Computed values

Ag1 O2 Sr1 in #123, +0.8% uniaxial strain along [001] / BEEF-vdW / volume 16 Å3/atom
molybdenum monoarsenide in #129 / HISS / volume 15 Å3/atom
ordered YP₀.₅Sb₀.₅ in #123 / MACE-MPA-0 (machine-learned potential) / volume 27 Å3/atom
calcium difluoride in #225, started as fluorite / MS-PBEl / volume 14 Å3/atom [observed: volume 13.59 Å³/atom (diffraction)]
ordered Cs₁.₅Rb₀.₅LiP in #6, +3% uniaxial strain along [100] / PET-OMAD-S (machine-learned potential) / volume 33 Å3/atom
NbNiCu2 in P4mm / hybrid DFT (HSE06) / volume 13 Å3/atom
zinc orthosilicate in #36 / DFT-PBEsol / volume 9 Å3/atom [observed: Zn2SiO4 (R-3): volume 12.52 Å³/atom (diffraction)]
ScSi in Pnma / DFT (LDA) / volume 17 Å3/atom
Cd9 In1 Sb2 in #164 / SOGGA11 / volume 26 Å3/atom
strontium monoaluminate in #11 / r2SCAN+rVV10 / volume 11 Å3/atom [observed: SrAl2O4 (P21): volume 13.71 Å³/atom (diffraction)]
Ga1 Rh1 S1 in #31, +1% uniaxial strain along [010] / HISS / volume 16 Å3/atom
CaBi in P63/mmc, +1.6% biaxial strain in the (0001) plane / DFT-PBEsol / volume 35 Å3/atom
O2 Sc1 Sn1 in #166 / DFT (r2SCAN) / volume 15 Å3/atom
zinc-blende BP in F-43m, -3% biaxial strain in the (110) plane / BLYP / volume 12 Å3/atom [observed: unstrained BP (F-43m): volume 11.68 Å³/atom (diffraction)]
ordered AuIn₀.₅Al₀.₅SSe in #5 / DFT-PBEsol / volume 24 Å3/atom
Cd2Hg3Te5 in R3m, -1% biaxial strain in the (0001) plane / Stillinger-Weber (force field) / volume 33 Å3/atom
W5MoAl2 in P-4m2 / hybrid DFT (HSE06) / volume 15 Å3/atom
AgZnAsS4 in I-4 / MACE-MPA-0 (machine-learned potential) / volume 22 Å3/atom
CaCO3 in Imm2 / DFT (r2SCAN) / volume 12 Å3/atom [observed: CaCO3 (R-3c): volume 12.27 Å³/atom (diffraction)]
ordered Sc₂In₀.₅Ga₀.₅C in #187 / DFT (r2SCAN) / volume 18 Å3/atom
NbMo2W in P4/mmm / PET-MAD-S 1.6 (machine-learned potential) / volume 16 Å3/atom
Hf4N in Cmmm / TPSS / volume 18 Å3/atom
Ba2 Co1 Cu2 O2 Se2 in #139 / hybrid DFT (HSE06) / volume 19 Å3/atom
Au1 Be2 Ga1 Se4 in #121 / PBEsol+D3(BJ) / volume 20 Å3/atom